Simulation summary

Ga4As3Sb (space group Cm, monoclinic)
functional: DFT-PBEsol
mean distance d_avg of the 4 nearest atoms from the Ga site: 2.504 angstrom

Zr4HfS10 (space group I4/m, tetragonal)
functional: DFT-PBE
cell volume per atom: 21 A^3/atom

InGa3Te4 (space group P3m1)
functional: DFT (LDA)
remark: doubtful: it includes the strain energy of another functional's geometry
E_form: -0.3 eV per atom

ZrHfAl2Si2 (space group P-3m1, trigonal)
functional: DFT-PBE
density of states N(E) averaged over approximately E_F ± 0.2 eV: 0.753 states/eV per atom

RuSi2 (space group Fm-3m, cubic)
functional: optB88-vdW
density of states N(E) averaged over approximately E_F ± 0.2 eV: 0.776 states/eV per atom
average band velocity magnitude at E_F: 5.376 10⁵ m/s

MoSSe, 2D form
functional: WC
effective mass of electrons: 0.52 m₀

Ga3AsSb2 (space group I-4m2, tetragonal)
functional: PET-OMAD-S (machine-learned potential)
bulk modulus K: 53 GPa

Mo2W2S3Te5 (space group Pm, monoclinic), [100] axis strained uniaxially by +0.75%
functional: optB88-vdW
computed band gap: 0.5 eV

GaIn3Se3S, 2D form, biaxial strain ε_∥ = +0.75%
functional: DFT (LDA)
remark: doubtful
harmonic mean of the directional hole effective masses: 4.424 m₀

In5BN6 (space group Cm)
functional: DFT-PBEsol
remark: doubtful: it includes the strain energy of another functional's geometry
E_form: 0.0 eV per atom

Hf2CN (space group P4/mmm), +3% biaxial strain in the (100) plane
functional: DFT-PBE
lattice parameter c: 4.727 angstrom
D_calc: 12.57 g/cm^3
mean NN distance: 2.314 angstrom
minimum first-shell distance around C: 2.314 angstrom
longest C–neighbour distance in the first coordination sphere: 2.363 angstrom
strain perpendicular to the (100) plane: -1.440 %

HfFe2PbO6 (space group R32, rhombohedral)
functional: PET-OMat-S (machine-learned potential)
remark: without LO-TO splitting
top zone-centre optical mode: 653 cm-1

Ag3NaS2 (space group Ibam)
functional: DFT (LDA)
computed band gap: 1.5 eV

hcp Rh (space group P6_3/mmc, hexagonal)
functional: DFT-r2SCAN
density of states N(E) averaged over approximately E_F ± 0.2 eV: 1.639 states/eV per atom
average band velocity magnitude at E_F: 3.888 10⁵ m/s

rutile GeO2 (space group P4_2/mnm, tetragonal), +1% biaxial strain parallel to (001)
functional: DFT-r2SCAN
remark: without LO-TO splitting
top zone-centre optical mode: 832 cm-1
experiment: unstrained GeO2 (rutile, P42/mnm): highest zone-centre phonon 870 cm⁻¹ (single crystal, nonpolarized backscattering Raman)

cinnabar-phase CdTe
functional: RPBE
computed band gap: 0.2 eV
experiment: CdTe (F-43m): band gap 1.5 eV (bulk)

SnGeO4 (space group Pnc2, orthorhombic), ε_biax = +3% in the (001) plane, all other strains zero
functional: DFT-r2SCAN
energy relative to the unstrained structure: 28.65 meV per atom
average in-plane stress (tensile positive): 14.12 GPa

Rb2Se (space group P63/mmc), at 0.5 GPa
functional: PET-OMAD-S (machine-learned potential)
remark: without LO-TO splitting
top zone-centre optical mode: 135 cm-1

4H-ZnS (space group P63mc), -0.75% biaxial strain in the (0001) plane
functional: DFT-PBEsol
computed minimum direct band gap: 2.133 eV
experiment: unstrained ZnS (4H, P63mc): band gap 3.85 eV

MoWSe4, 2D form
functional: RPBE
CBM depth below vacuum: 3.7 eV

SiC4 (space group R3m), -2% biaxial strain in the (0001) plane
functional: MEAM (force field)
energy relative to the unstrained structure: 12.43 meV per atom
average in-plane stress (tensile positive): -14.55 GPa

Ge2Y2Te5 (space group P-3m1, trigonal)
functional: rVV10
frequency of the lowest Γ-point optical mode (negative values denote imaginary frequencies): -44.38 cm-1

CdNaO2 (space group P4/mmm)
functional: SevenNet-0 (machine-learned potential)
E_form: -0.9 eV per atom

MnBr2 (space group C2/m, monoclinic), +0.8% biaxial strain parallel to (001)
functional: DFT (LDA)
remark: doubtful
harmonic mean of the directional hole effective masses: 1.465 m₀